{"compound": "KAgZn2Cl6", "space_group": "C2/c", "method": "r2SCAN+rVV10 shifted to the HSE06 gap", "refractive index n (λ → ∞)": 1.71, "electronic part of the relative permittivity (εel)": 2.92, "refractive index at 589 nm": 1.74, "birefringence in the long-wavelength limit": 0.023, "Δn(589 nm)": 0.024, "Abbe's number": 40}
{"compound": "LaF3 (lanthanum trifluoride)", "space_group": "P63/mmc", "method": "r2SCAN shifted to the HSE06 gap", "refractive index n (λ → ∞)": 1.59, "electronic part of the relative permittivity (εel)": 2.52, "refractive index at 589 nm": 1.59, "birefringence in the long-wavelength limit": 0.006, "Δn(589 nm)": 0.007, "Abbe's number": 100, "measured": "LaF3 (P-3c1): refractive index 1.639 (single crystal, at 325 nm, 300 K)"}
{"compound": "RbBaHgBi", "space_group": "F-43m", "method": "r2SCAN shifted to the HSE06 gap + spin-orbit coupling", "refractive index n (λ → ∞)": 4.31, "electronic part of the relative permittivity (εel)": 18.6, "refractive index at 589 nm": 2.45, "optical absorption edge at 1 μm⁻¹ (direct transitions only) [eV]": 0.82, "calculated blueshift of the absorption onset from the bandgap [eV]": 0.09, "optical absorption edge at 10 μm⁻¹ (direct transitions only) [eV]": 1.02}
{"compound": "Cs2LiGaP2", "space_group": "Ibam", "method": "r2SCAN+rVV10 shifted to the HSE06 gap", "refractive index n (λ → ∞)": 2.58, "electronic part of the relative permittivity (εel)": 6.68, "refractive index at 589 nm": 2.89, "birefringence in the long-wavelength limit": 0.173, "Δn(589 nm)": 0.300, "optical absorption edge at 1 μm⁻¹ (direct transitions only) [eV]": 2.35}
{"compound": "C24H16HgMn2N4S6Sb2", "space_group": "P-1", "method": "r2SCAN+rVV10 shifted to the HSE06 gap", "refractive index n (λ → ∞)": 2.16, "electronic part of the relative permittivity (εel)": 4.68, "refractive index at 589 nm": 2.37, "birefringence in the long-wavelength limit": 0.371, "Δn(589 nm)": 0.355, "optical absorption edge at 1 μm⁻¹ (direct transitions only) [eV]": 2.14}
{"compound": "Li2CeYTe4", "space_group": "P2/m", "method": "r2SCAN+rVV10 shifted to the HSE06 gap", "refractive index n (λ → ∞)": 2.63, "electronic part of the relative permittivity (εel)": 6.91, "refractive index at 589 nm": 2.87, "birefringence in the long-wavelength limit": 0.096, "Δn(589 nm)": 0.144, "optical absorption edge at 1 μm⁻¹ (direct transitions only) [eV]": 2.74}
{"compound": "CuWO4 (copper(II) tungstate)", "space_group": "P-1", "method": "r2SCAN shifted to the HSE06 gap", "refractive index n (λ → ∞)": 2.14, "electronic part of the relative permittivity (εel)": 4.59, "refractive index at 589 nm": 2.21, "birefringence in the long-wavelength limit": 0.303, "Δn(589 nm)": 0.363, "Abbe's number": 22, "measured": "electronic permittivity 4.5 (along c, fit to index dispersion from interference fringes)"}
{"compound": "K2La2O(BO3)2", "space_group": "P21/c", "method": "r2SCAN shifted to the HSE06 gap", "refractive index n (λ → ∞)": 1.77, "electronic part of the relative permittivity (εel)": 3.13, "refractive index at 589 nm": 1.79, "birefringence in the long-wavelength limit": 0.027, "Δn(589 nm)": 0.028, "Abbe's number": 51}
{"compound": "CaAu2F12", "space_group": "P-4m2", "method": "r2SCAN+rVV10 shifted to the HSE06 gap", "refractive index n (λ → ∞)": 1.72, "electronic part of the relative permittivity (εel)": 2.95, "refractive index at 589 nm": 1.76, "birefringence in the long-wavelength limit": 0.005, "Δn(589 nm)": 0.001, "Abbe's number": 21}
{"compound": "C11H16BrN", "space_group": "P21", "method": "r2SCAN+rVV10 shifted to the HSE06 gap", "refractive index n (λ → ∞)": 1.69, "electronic part of the relative permittivity (εel)": 2.87, "refractive index at 589 nm": 1.72, "birefringence in the long-wavelength limit": 0.092, "Δn(589 nm)": 0.102, "Abbe's number": 33}
{"compound": "AgCdAlF6", "space_group": "P-31c", "method": "r2SCAN shifted to the HSE06 gap", "refractive index n (λ → ∞)": 1.49, "electronic part of the relative permittivity (εel)": 2.22, "refractive index at 589 nm": 1.50, "birefringence in the long-wavelength limit": 0.022, "Δn(589 nm)": 0.023, "Abbe's number": 68}
{"compound": "PaV(PO4)2", "space_group": "P-3m1", "method": "r2SCAN+U shifted to the HSE06 gap", "refractive index n (λ → ∞)": 1.87, "electronic part of the relative permittivity (εel)": 3.49, "refractive index at 589 nm": 2.08, "birefringence in the long-wavelength limit": 0.243, "Δn(589 nm)": 0.694, "optical absorption edge at 1 μm⁻¹ (direct transitions only) [eV]": 2.30}
{"compound": "LaYSe3", "space_group": "Pnma", "method": "r2SCAN+rVV10 shifted to the HSE06 gap", "refractive index n (λ → ∞)": 2.80, "electronic part of the relative permittivity (εel)": 7.84, "refractive index at 589 nm": 3.13, "birefringence in the long-wavelength limit": 0.040, "Δn(589 nm)": 0.095, "optical absorption edge at 1 μm⁻¹ (direct transitions only) [eV]": 1.98}
{"compound": "Cd2UOsO8", "space_group": "Cmmm", "method": "r2SCAN shifted to the HSE06 gap", "refractive index n (λ → ∞)": 2.43, "electronic part of the relative permittivity (εel)": 5.90, "refractive index at 589 nm": 2.50, "birefringence in the long-wavelength limit": 0.473, "Δn(589 nm)": 0.667, "optical absorption edge at 1 μm⁻¹ (direct transitions only) [eV]": 1.65}
{"compound": "RhPO4", "space_group": "Imma", "method": "r2SCAN shifted to the HSE06 gap", "refractive index n (λ → ∞)": 2.01, "electronic part of the relative permittivity (εel)": 4.04, "refractive index at 589 nm": 2.09, "birefringence in the long-wavelength limit": 0.068, "Δn(589 nm)": 0.059, "Abbe's number": 16}
{"compound": "RbKSnSe2S", "space_group": "P-1", "method": "r2SCAN+rVV10 shifted to the HSE06 gap", "refractive index n (λ → ∞)": 2.06, "electronic part of the relative permittivity (εel)": 4.26, "refractive index at 589 nm": 2.17, "birefringence in the long-wavelength limit": 0.188, "Δn(589 nm)": 0.228, "Abbe's number": 12}
{"compound": "KLi2Br3", "space_group": "Immm", "method": "r2SCAN+rVV10 shifted to the HSE06 gap", "refractive index n (λ → ∞)": 1.71, "electronic part of the relative permittivity (εel)": 2.93, "refractive index at 589 nm": 1.74, "birefringence in the long-wavelength limit": 0.022, "Δn(589 nm)": 0.024, "Abbe's number": 38}
{"compound": "C13H9ClF5N", "space_group": "Pc", "method": "r2SCAN+rVV10 shifted to the HSE06 gap", "refractive index n (λ → ∞)": 1.67, "electronic part of the relative permittivity (εel)": 2.79, "refractive index at 589 nm": 1.70, "birefringence in the long-wavelength limit": 0.164, "Δn(589 nm)": 0.182, "Abbe's number": 29}
{"compound": "RaMn2O(PO4)2", "space_group": "C2", "method": "r2SCAN+U shifted to the HSE06 gap", "refractive index n (λ → ∞)": 1.80, "electronic part of the relative permittivity (εel)": 3.23, "refractive index at 589 nm": 1.84, "birefringence in the long-wavelength limit": 0.088, "Δn(589 nm)": 0.098, "Abbe's number": 23}
{"compound": "K3PdIn3O8", "space_group": "R-3m", "method": "r2SCAN shifted to the HSE06 gap", "refractive index n (λ → ∞)": 1.97, "electronic part of the relative permittivity (εel)": 3.88, "refractive index at 589 nm": 2.04, "birefringence in the long-wavelength limit": 0.164, "Δn(589 nm)": 0.195, "Abbe's number": 19}
{"compound": "Hf2N2S", "space_group": "P63/mmc", "method": "r2SCAN shifted to the HSE06 gap", "refractive index n (λ → ∞)": 2.74, "electronic part of the relative permittivity (εel)": 7.48, "refractive index at 589 nm": 2.86, "birefringence in the long-wavelength limit": 0.015, "Δn(589 nm)": 0.015, "optical absorption edge at 1 μm⁻¹ (direct transitions only) [eV]": 3.81}
{"compound": "C5H5O4Cl", "space_group": "P-1", "method": "r2SCAN+rVV10 shifted to the HSE06 gap", "refractive index n (λ → ∞)": 1.67, "electronic part of the relative permittivity (εel)": 2.80, "refractive index at 589 nm": 1.71, "birefringence in the long-wavelength limit": 0.254, "Δn(589 nm)": 0.297, "Abbe's number": 27}
{"compound": "TlCaTeI", "space_group": "R3m", "method": "r2SCAN shifted to the HSE06 gap + spin-orbit coupling", "refractive index n (λ → ∞)": 2.48, "electronic part of the relative permittivity (εel)": 6.16, "refractive index at 589 nm": 2.74, "birefringence in the long-wavelength limit": 0.045, "Δn(589 nm)": 0.039, "optical absorption edge at 1 μm⁻¹ (direct transitions only) [eV]": 2.80}
{"compound": "Ba4PbZr3O12", "space_group": "Im-3m", "method": "r2SCAN shifted to the HSE06 gap", "refractive index n (λ → ∞)": 2.05, "electronic part of the relative permittivity (εel)": 4.21, "refractive index at 589 nm": 2.10, "Abbe's number": 32, "optical absorption edge at 1 μm⁻¹ (direct transitions only) [eV]": 4.45, "calculated blueshift of the absorption onset from the bandgap [eV]": 0.62}
{"compound": "Fr2PaOCl5", "space_group": "I4mm", "method": "r2SCAN+rVV10 shifted to the HSE06 gap", "refractive index n (λ → ∞)": 1.71, "electronic part of the relative permittivity (εel)": 2.93, "refractive index at 589 nm": 1.74, "birefringence in the long-wavelength limit": 0.013, "Δn(589 nm)": 0.011, "Abbe's number": 43}
{"compound": "C2H5N5", "space_group": "P31", "method": "r2SCAN+rVV10 shifted to the HSE06 gap", "refractive index n (λ → ∞)": 1.69, "electronic part of the relative permittivity (εel)": 2.85, "refractive index at 589 nm": 1.71, "birefringence in the long-wavelength limit": 0.117, "Δn(589 nm)": 0.123, "Abbe's number": 49}
{"compound": "Ba2GeO4 (dibarium germanate)", "space_group": "P21/c", "method": "r2SCAN shifted to the HSE06 gap", "refractive index n (λ → ∞)": 1.73, "electronic part of the relative permittivity (εel)": 3.01, "refractive index at 589 nm": 1.76, "birefringence in the long-wavelength limit": 0.024, "Δn(589 nm)": 0.026, "Abbe's number": 45, "measured": "Ba2GeO4 (orthorhombic, Pnma): refractive index 1.87 (at 589 nm, greatest principal value)"}
{"compound": "AgAu3S2", "space_group": "R-3m", "method": "r2SCAN+rVV10 shifted to the HSE06 gap", "refractive index n (λ → ∞)": 2.82, "electronic part of the relative permittivity (εel)": 7.93, "refractive index at 589 nm": 3.18, "birefringence in the long-wavelength limit": 0.236, "Δn(589 nm)": 0.383, "optical absorption edge at 1 μm⁻¹ (direct transitions only) [eV]": 2.37}
{"compound": "Tl2CaO4", "space_group": "Cmcm", "method": "r2SCAN shifted to the HSE06 gap", "refractive index n (λ → ∞)": 2.34, "electronic part of the relative permittivity (εel)": 5.49, "refractive index at 589 nm": 2.65, "birefringence in the long-wavelength limit": 0.080, "Δn(589 nm)": 0.233, "optical absorption edge at 1 μm⁻¹ (direct transitions only) [eV]": 2.01}
{"compound": "La(OH)2I", "space_group": "P21/m", "method": "r2SCAN shifted to the HSE06 gap", "refractive index n (λ → ∞)": 2.01, "electronic part of the relative permittivity (εel)": 4.02, "refractive index at 589 nm": 2.06, "birefringence in the long-wavelength limit": 0.065, "Δn(589 nm)": 0.070, "Abbe's number": 27}
{"compound": "C19H13BrO3S", "space_group": "P-1", "method": "r2SCAN+rVV10 shifted to the HSE06 gap", "refractive index n (λ → ∞)": 1.89, "electronic part of the relative permittivity (εel)": 3.55, "refractive index at 589 nm": 1.96, "birefringence in the long-wavelength limit": 0.417, "Δn(589 nm)": 0.498, "Abbe's number": 15}
{"compound": "C16H12CdN10S2", "space_group": "P-1", "method": "r2SCAN+rVV10 shifted to the HSE06 gap", "refractive index n (λ → ∞)": 1.81, "electronic part of the relative permittivity (εel)": 3.28, "refractive index at 589 nm": 1.86, "birefringence in the long-wavelength limit": 0.368, "Δn(589 nm)": 0.406, "Abbe's number": 25}